First-principles data

When rhombohedral Rb4LaNd3Se8 in R-3m, #166 is calculated with r²SCAN+rVV10, the nearest-neighbour bond length d(Nd–Se) is 2.98 Å, the nearest-neighbour bond length d(La–Se) is 3.01 Å and the nearest-neighbour bond length d(Rb–Se) is 3.42 Å.
When monoclinic Sr4LaO(BO3)3 in Cm, #8 is calculated with DFT (r2SCAN), the incompressibility is 92 GPa.
When orthorhombic Sc2HfRh3Si3 in Amm2, #38 is calculated with DFT (r2SCAN), the formation energy per atom is -1.13 eV atom⁻¹.
We ran DFT (r2SCAN) on ScMn2Si2 in I4/mmm and found that its CIELAB lightness L* is 76, its a* value is 4, its b* (CIELAB color) is 0.00 and its CIE 1976 a,b chroma is 4.
When orthorhombic CaZrSe3 in Pnma, #62 is calculated with r²SCAN+rVV10, the effective electron mass in the b direction is 0.28 m_0, the electron m* (∥ a) is 0.87 m_0 and the me* along c is 1.4 m_0.
We ran r²SCAN+rVV10 shifted to the HSE06 gap on trigonal CsRbSn2Sb2 in P3m1, #156 and found that its calculated excess of the optical onset over the energy gap is 0.22 eV, its optical absorption edge at 10 μm⁻¹ (direct transitions only) is 1.89 eV, its α_direct at λ = 589 nm is 23 per μm and its theoretical maximum power conversion efficiency of a 0.5 μm thick solar cell from direct absorption is 16.9 %.
We ran r²SCAN + SOC on La2O2(O2) in Immm and found that its valence-band spin splitting is 0.00 meV, its spin-splitting coefficient αVB is 0.00 eV Å, its magnitude of the conduction-band spin splitting is 0.00 meV and its k-linear conduction-band spin-splitting coefficient is 0.00 eV Å.
We ran DFT (r2SCAN) on tetragonal Y2MgTiN in P4/mmm, #123 and found that its D(EF) is 0.63 per eV per atom.
We ran DFT (r2SCAN) on rhombohedral WPd2Cu in R3m, #160 and found that its average Bader charge of W is 0.57 e, its average Bader charge of Pd is -0.35 e and its average Bader charge of Cu is 0.14 e.
We ran DFT (r2SCAN) on cubic LaPt4Si12 in Im-3, #204 and found that its D(EF) is 0.56 per eV per atom.
In experiments on FeF3 (R-3c), the volume is 12.98 Å³/atom (diffraction). We ran r²SCAN+U+rVV10 on rhombohedral FeF3 in R-3, #148 and found that its cell volume per atom is 13.3 A^3/atom.
When monoclinic La3Co2Sn3 in C2/m, #12 is calculated with DFT (r2SCAN), the cell volume per atom is 24.8 A^3/atom.
We ran r²SCAN+rVV10 on Cs2AuZnO in P21/m and found that its CIELAB lightness L* is 56, its a* value is 10, its b* (CIELAB color) is 0.00 and its CIE 1976 a,b chroma is 10.
We ran r²SCAN+U on monoclinic CaAg2CrF8 in P2/m, #10 and found that its bulk/shear modulus ratio is 2.14, its longitudinal sound velocity vL is 3.35 km/s, its transverse elastic wave velocity vt is 1.80 km/s, its mean sound speed is 2.01 km/s, its TD is 247 K and its minimum lattice thermal conductivity is 0.66 W/m·K.
We ran DFT (r2SCAN) on B11 TiCu and found that its CIELAB lightness L* is 83, its a* value is -6, its b* (CIELAB color) is 8 and its CIE 1976 a,b chroma is 10.
We ran DFT (r2SCAN) on Sb6O13 in Imm2 and found that its average electron effective mass is 0.50 m_0.
We ran DFT (r2SCAN) on rhombohedral Ca3Ta3VN8 in R-3m, #166 and found that its net magnetization is 0.09 μ_B/atom.
When rhombohedral AlSbO3 in R-3, #148 is calculated with r²SCAN+rVV10, the 15 component of the elastic stiffness tensor in Voigt notation is -4.7 GPa.
We ran DFT (r2SCAN) on monoclinic La5YS6 in C2/m, #12 and found that its CIELAB lightness L* is 67, its a* value is 23, its b* (CIELAB color) is 17 and its CIE 1976 a,b chroma is 29.
We ran DFT (r2SCAN) on orthorhombic VIrPd2 in Ama2, #40 and found that its magnitude of the V spin magnetic moment with spin-orbit coupling is 0.94 Bohr magnetons.
We ran r²SCAN+U on tetragonal CuTiF6 in I4/mmm, #139 and found that its average Bader volume of Cu is 8.6 Å3, its average Bader volume of Ti is 6.5 Å3 and its average Bader volume of F is 15.2 Å3.
When monoclinic Nb2CuSi2 in C2/m, #12 is calculated with DFT (r2SCAN), the incompressibility is 197 GPa.
When Li2Sr2AsP in P-6m2 is calculated with DFT (r2SCAN), the 4s-projected electron count per As site in the occupied bands is 1.7, the normalized first moment of the occupied As 4s projected density of states about the VBM is -9.46 eV, the 4p-projected electron count per As site in the occupied bands is 5.0, the normalized first moment of the occupied As 4p projected density of states about the VBM is -1.34 eV, the 3p-projected electron count per P site in the occupied bands is 4.9 and the normalized first moment of the occupied P 3p projected density of states about the VBM is -1.42 eV.
We ran DFT (r2SCAN) on monoclinic RbNdBeF6 in P21/m, #11 (remark: 4f levels left out) and found that its calculated bandgap is 8.18 eV.